1. hexagonal SrIr3Ga2 (space group P6/mmm): SevenNet-0 (machine-learned potential) cell volume per atom 18 Å³/atom
2. rhombohedral CuGePSe (space group R3m), (10-10) biaxial strain, ε_∥ = +1.5%, ε_⊥ = 0: GGA-PBEsol D(E) averaged from about 0.2 eV below to about 0.2 eV above E_F 0.194 states/eV per atom, avg. Fermi velocity v_F 3.997 10⁵ m/s, ΔE vs. the undeformed cell 4.923 meV/atom, average in-plane stress (σ_xx + σ_yy)/2 (tensile > 0) 2.581 GPa
3. tetragonal Cd3Hg2S3Te2 (space group I-4m2), +1.2% strain applied along the [001] axis: r²SCAN ΔE vs. the undeformed cell 0.258 meV/atom, uniaxial normal stress (compression negative) 0.276 GPa
4. chalcopyrite CuAlS2 (space group I-42d), +1% isotropic strain within the (001) plane: HSE unit-cell edge length a 5.384 Å, lattice parameter c 10.34 Å, mass density 3.427 g/cm3, average nearest-neighbour interatomic distance 2.282 Å, shortest Cu nearest-neighbour distance 2.341 Å, maximum distance from Cu to its first-shell neighbors 2.341 Å; vs expt.: unstrained CuAlS2 (chalcopyrite, I-42d): a = 5.31 Å (X-ray diffraction), density 3.47 g/cm³
5. rhombohedral Pd2Se3 (space group R-3m): r2SCAN+rVV10 mass density 7.875 g/cm3, average nearest-neighbour interatomic distance 2.525 Å, unit-cell edge length a 3.703 Å, lattice parameter c 23.96 Å, avg. 1NN shell distance (Se site) 2.583 Å
6. orthorhombic TaMo3 (space group Immm): GGA-PBEsol ΔH_f -0.1 eV atom⁻¹
7. BaGa2B2S7 (space group R32): r²SCAN cell volume per atom 28 Å³/atom
8. AgAlS2 (space group Ama2): PET-OMat-S (machine-learned potential) cell volume per atom 22 Å³/atom; vs expt.: AgAlS2 (P3m1): volume 18.14 Å³/atom (diffraction)
9. trigonal AuPbBi (space group P3m1), -1% isotropic strain within the (0001) plane: GGA-PBEsol cell volume per atom 28 Å³/atom
10. monoclinic AgCu2S2O10 (space group C2/m), -1% strain applied along the [010] axis: PET-OMat-S (machine-learned potential) cell volume per atom 14 Å³/atom
11. triclinic Sr2Pb4O4BrCl3 (space group P1), -2% isotropic strain within the (001) plane: r2SCAN+rVV10 m_e* 0.58 m₀
12. Cs2MoF5 (space group P4/mmm): r²SCAN ΔH_f -2.9 eV atom⁻¹
13. tetragonal RbLiCuSe2 (space group I-4m2): PBEsol+DMFT long-time d-shell moment in the paramagnet (maximum over sites) 0.032 μ_B, maximum instantaneous local moment of a d shell 0.423 μ_B, quasiparticle mass renormalisation 1.013
14. 1T-PtS2: BEEF-vdW (remark: doubtful: it relaxed to a cell whose proportions differ from the given one's by over 8%) elastic stiffness coefficient c33 13.89 GPa, elastic stiffness coefficient c44 4.65 GPa, Poisson's ratio (Voigt–Reuss–Hill average) 0.247
15. monoclinic Sr2RuAgZn6 (space group C2/m): HSE calculated band gap 0.0 eV
16. monoclinic Rh3CoCu6Al2 (space group Cm): GGA-PBEsol ΔH_f -0.2 eV atom⁻¹